## MgSb2Si [P4/mmm]
DFT (PBEsol) results
density of states within about 0.2 eV of the Fermi level: 0.520 states/eV per atom

## HfO6Sr2Zr [Amm2]
DFT (PBE) results
volume: 14.4 Å³/atom

## GaN3Sc2 [P-3m1], -1.2% biaxial strain in the (0001) plane
LAK results
energy relative to the unstrained cell: 5.891 meV/atom
mean in-plane stress, positive in tension: -6.825 GPa

## ZnO (zinc oxide) [P42/mnm], -1% uniaxial strain along [001]
SevenNet-l3i5 (machine-learned potential) results
lowest optical phonon at the zone centre (negative if imaginary): 47.99 cm⁻¹

## hexagonal zinc sulfide, +2% biaxial strain in the (0001) plane
Stillinger-Weber (force field) results
remark: without LO-TO splitting
highest zone-center phonon frequency: 466 cm-1
experiment: unstrained ZnS (F-43m): highest zone-centre phonon 276.9 cm⁻¹ (inelastic neutron scattering at room temperature)

## ordered Sc0.75In0.25N [R-3m]
DFT (PBEsol) results
lattice constant a: 3.202 Å
lattice constant c: 31.04 Å
density: 5.527 g/cm³
mean distance to the nearest neighbour: 2.243 Å

## YTaO4 (yttrium tantalate) [P-4m2]
DFT (PBEsol) results
hole mass (harmonic mean over directions): 1.310 m_e

## H2Mg2O3, freestanding sheet, +1.5% biaxial strain in its plane
DFT (PBEsol) results
height between the outermost atoms: 6.409 Å
shortest distance from O to its first shell of neighbours: 0.968 Å
longest distance from O to its first shell of neighbours: 2.165 Å

## Sn2CGe [P-4m2]
PET-OMAD-S (machine-learned potential) results
formation energy: 0.59 eV/atom

## O6PbRu2Sr [Pmma], Pmma order with 67% unlike pairs
DFT (PBE) results
density of states within about 0.4 eV of the Fermi level: 0.511 states/eV per atom
spin polarisation near the Fermi level: -32.23 %
highest zone-centre vibration of the computed cell: 592.3 cm⁻¹
largest spin moment on one atom: 1.035 μB
energy relative to the Imm2 order: 2.227 meV/atom

## ordered Zr0.25Ti0.75Si [Pmm2]
r2SCAN+rVV10 results
remark: doubtful: it includes the strain energy of another functional's geometry
formation energy: -0.53 eV/atom

## Ag2Se (silver selenide) [P212121]
DFT (r2SCAN) results
longest distance from Ag to its first shell of neighbours: 3.525 Å

## ordered ZnS0.625Se0.375 [P3m1]
Stillinger-Weber (force field) results
remark: without LO-TO splitting
highest zone-center phonon frequency: 463 cm-1

## Co2RuSi6 [P-3m1]
MACE-MPA-0 (machine-learned potential) results
lowest optical phonon at the zone centre (negative if imaginary): 79.84 cm⁻¹

## ordered Mg0.5Zn0.5 [P63/mmc], -1% biaxial strain in the (0001) plane
DFT (PBEsol) results
volume: 17.3 Å³/atom

## CoMgO2 [Pmn21], +2% biaxial strain in the (010) plane
DFT (PBEsol) results
net magnetic moment: 0.75 μB/atom

## PSnSr [P-6m2]
DFT (PBE) results
formation energy: -0.50 eV/atom

## FeV [Pm-3m]
DFT (PBEsol) results
volume: 11.4 Å³/atom
experiment: volume 12.32 Å³/atom (diffraction)

## Zr3CN2 [Immm], -2% uniaxial strain along [001]
DFT (PBE) results
density of states within about 0.2 eV of the Fermi level: 0.280 states/eV per atom
energy relative to the unstrained cell: 6.173 meV/atom
uniaxial stress, positive in tension: -8.056 GPa

## Ge2SnTe3 [P4/mmm]
DFT (r2SCAN) results
formation energy: -0.06 eV/atom

## SSeSn, freestanding sheet
PET-OMAD-S (machine-learned potential) results
lowest optical phonon at the zone centre (negative if imaginary): 134.8 cm⁻¹

## Al3PAs2 [P3m1], +1.5% biaxial strain in the (0001) plane
WC results
energy relative to the unstrained cell: 5.048 meV/atom
mean in-plane stress, positive in tension: 2.399 GPa

## Cs2I6PbSn [P4/m], -1% biaxial strain in the (001) plane
DFT (PBEsol) results
lattice constant a: 8.474 Å
lattice constant c: 6.348 Å
density: 4.929 g/cm³
mean distance to the nearest neighbour: 3.257 Å
shortest distance from Cs to its first shell of neighbours: 3.849 Å
longest distance from Cs to its first shell of neighbours: 4.237 Å

## Co5O12Sb [C2/m], +1.5% shear strain between [010] and [001]
PBE+D3(BJ) results
net magnetic moment: 0.22 μB/atom